Calculated properties

* InNb2Ti (#131): HISS theoretical band gap 0.0 eV
* C2Hf3S2Ti (#164), P-3m1 atomic arrangement with 20% mixed pairs: TASK theoretical band gap 0.0 eV
* C7H5P (#7), using the C7H5As cell parameters: rVV10 theoretical band gap 2.7 eV
* ordered In0.8Al0.2P (#119): HSE06 theoretical band gap 1.8 eV; vs lab value: In0.8Al0.2P (P63mc): band gap = 1.8 eV (nanostructure, 300 K, broad cathodoluminescence peak assigned to the shell)
* Ba3O9Rh2Sr (#164), 3 GPa: PBEsol+DMFT theoretical band gap 0.0 eV
* Hf3NTa (#221): r²SCAN+rVV10 theoretical band gap 0.0 eV
* C2Cl4N3P (#63), 4 GPa: DD-PBE0 theoretical band gap 5.7 eV
* C14H18Ag2Cl4N2 (#12): TPSS theoretical band gap 0.9 eV